First-principles data

Crystal & Space group & Case & experiment & Method & Remark & Result \\
\hline
Ca2Co2AgAuGe4 & C222 & - & - & MS1 & not the ground state & electronic density of states near the Fermi level (within about 0.4 eV) 0.381 states/eV per atom; near-E$_{F}$ spin polarization -1.44 %; maximum spin magnetic moment on a single atom 1.633 μB \\
orthorhombic PbSnS$_{2}$ & No. 26 & - & - & LDA & doubtful: it includes the strain energy of another functional's geometry & ΔH$_{f}$ -0.54 eV per atom \\
trigonal Ge$_{3}$C & No. 156 & -2.4% (10$\bar{1}$0) biaxial strain & - & HSE06 & - & calculated E$_{g}$ 0.00 eV \\
orthorhombic GaAl$_{3}$P$_{3}$N & No. 38 & - & - & PBEsol & - & Debye temperature from elastic wave velocities 504.3 K \\
tetragonal RbCl$_{2}$F & No. 123 & uniaxially strained by +0.5% along [100] & - & SCAN & - & volume 26.6 Å³ per atom \\
tetragonal MnFe$_{2}$Ni & No. 139 & - & - & PBEsol & doubtful & lattice parameter a 3.455 Å; unit cell dimension c 7.150 Å; mass density 8.769 g/cc; average nearest-neighbor distance 2.443 Å; minimum first-shell distance around Fe 2.443 Å; d$_{max}$ from Fe to its first coordination shell 2.486 Å \\
cubic Cs$_{2}$CdSnBr$_{6}$ & No. 225 & - & - & r²SCAN & - & calculated E$_{g}$ 1.50 eV \\
tetragonal Ag$_{2}$CuSbTe$_{4}$ & No. 121 & uniaxially strained by +1% along [100] & - & r²SCAN & without LO-TO splitting & highest Γ-point phonon frequency 169 cm⁻¹ \\
hexagonal carborundum (SiC) & No. 187 & at p = 4 GPa & SiC (3C) at ambient pressure: band gap 2.3 eV (indirect; same value listed for 0 K and room temperature) & r2SCAN0 & - & calculated E$_{g}$ 2.96 eV \\
hexagonal Y$_{2}$CS & No. 194 & - & - & PBEsol & - & elastic constant C$_{44}$ 76.31 GPa; Poisson's ratio (Voigt–Reuss–Hill average) 0.221; polycrystalline P-wave velocity 6.588 km/s; polycrystalline transverse sound velocity 3.944 km/s; Debye temperature from elastic wave velocities 490.4 K \\
rhombohedral Al$_{5}$P$_{2}$AsSb$_{2}$ & No. 160 & -1% (0001) biaxial strain & - & HSE06 & - & calculated minimum direct energy gap 1.205 eV; strain energy per atom 2.421 meV/atom; average in-plane stress (σ$_{xx}$ + σ$_{yy}$)/2 (tensile > 0) -1.581 GPa \\
trigonal CdZn$_{3}$Se$_{3}$Te & No. 156 & - & - & r²SCAN & - & directionally averaged hole effective mass (harmonic mean) 0.297 mₑ \\
tetragonal Ta$_{2}$CuAs$_{4}$ & No. 115 & same cell size and shape as Zr$_{2}$CuAs$_{4}$ & - & HSE06 & - & electronic density of states near the Fermi level (within about 0.2 eV) 0.316 states/eV per atom \\
Mn2YSiP & I4mm & - & - & HSE06 & doubtful; without LO-TO splitting & highest Γ-point phonon frequency 403 cm⁻¹ \\
TiNb5 & Cmmm & - & - & HSE06 & without LO-TO splitting & highest Γ-point phonon frequency 225 cm⁻¹ \\
rhombohedral CsBiS$_{2}$ & No. 160 & - & - & optB88-vdW & - & lowest optical phonon frequency at Γ (imaginary shown as negative) 46.02 cm⁻¹ \\
rhombohedral Mo$_{2}$Ru$_{4}$AgAl & No. 166 & - & - & PET-OMat-S (machine-learned potential) & - & volume 14.7 Å³ per atom \\
Y2ScRh3Ni6 & C2/m & - & - & r2SCAN+rVV10 & - & ΔH$_{f}$ -0.35 eV per atom \\
ScTaGa & P4/nmm & - & - & r2SCAN+rVV10 & doubtful: it includes the strain energy of another functional's geometry & ΔH$_{f}$ -0.45 eV per atom \\
orthorhombic Mg$_{2}$Cd$_{2}$HgTe$_{5}$ & No. 44 & - & - & PBEsol+D3 & doubtful: it includes the strain energy of another functional's geometry & ΔH$_{f}$ -0.45 eV per atom \\
monoclinic Cs$_{2}$RbKF$_{4}$ & No. 10 & same cell size and shape as Cs$_{2}$RbTlF$_{4}$ & - & r²SCAN & without LO-TO splitting & highest Γ-point phonon frequency 240 cm⁻¹ \\
orthorhombic La$_{2}$TaNb$_{3}$Rh$_{4}$ & No. 21 & - & - & PET-OMat-S (machine-learned potential) & - & lowest optical phonon frequency at Γ (imaginary shown as negative) 73.06 cm⁻¹ \\
monoclinic Sr$_{2}$CuPbTe$_{4}$ & No. 10 & - & - & HSE06 & - & ΔH$_{f}$ -0.90 eV per atom \\
cubic V$_{2}$MoIr & No. 225 & - & - & HSE06 & - & electronic density of states near the Fermi level (within about 0.2 eV) 0.838 states/eV per atom; G$_{H}$ 132.2 GPa; VRH Young's modulus 343.6 GPa; elastic constant C$_{11}$ 477.9 GPa; elastic constant C$_{12}$ 189.9 GPa; elastic constant C$_{44}$ 124.9 GPa \\
orthorhombic SBr & No. 41 & - & - & rVV10 & doubtful: it relaxed to a cell whose proportions differ from the given one's by over 8% & lowest optical phonon frequency at Γ (imaginary shown as negative) 29.01 cm⁻¹ \\
SrMg2InSn & I4mm & - & - & MS-B86bl & - & electronic density of states near the Fermi level (within about 0.2 eV) 0.259 states/eV per atom \\
hexagonal LaPd$_{2}$Al$_{3}$ & No. 191 & - & - & r²SCAN & - & elastic constant C$_{33}$ 211.7 GPa; elastic constant C$_{44}$ 59.35 GPa; Poisson's ratio (Voigt–Reuss–Hill average) 0.281; polycrystalline P-wave velocity 5.441 km/s; polycrystalline transverse sound velocity 3.002 km/s; Debye temperature from elastic wave velocities 376.2 K \\
trigonal Sn$_{2}$GeSi$_{9}$ & No. 156 & uniaxially strained by +1.2% along [0001] & - & r²SCAN & - & volume 22.7 Å³ per atom \\
wurtzite gallium monoarsenide & No. 186 & - & a = 3.989, c = 6.564 Å (powder); GaAs (F-43m): density 5.32 g/cm³ (semi-insulating) & HSE06 & - & lattice parameter a 4.007 Å; unit cell dimension c 6.599 Å; mass density 5.236 g/cc; average nearest-neighbor distance 2.458 Å; minimum first-shell distance around Ga 2.458 Å; d$_{max}$ from Ga to its first coordination shell 2.469 Å \\
trigonal GeSi$_{5}$C$_{6}$ & No. 157 & - & - & PBEsol & - & lowest optical phonon frequency at Γ (imaginary shown as negative) 220.2 cm⁻¹; mean phonon thermal conductivity κ$_{ph}$ at a temperature of 300 K 222.0 W/m·K; phonon thermal conductivity κ$_{ph}$ in the plane normal to c at 300 K 220.2 W/m·K; κ$_{ph}$ ∥ c at 300 K 225.7 W/m·K; average κ$_{L}$ at 300 K (isotopically pure) 264.7 W/m·K \\
trigonal Mg$_{2}$YAs$_{2}$ & No. 164 & - & - & r²SCAN & without LO-TO splitting & highest Γ-point phonon frequency 289 cm⁻¹ \\
trigonal HfSeTe & No. 156 & +1% (0001) biaxial strain & - & SCAN+rVV10 & doubtful: the gap is so narrow that the bands may be crossed or inverted & calculated E$_{g}$ 0.06 eV \\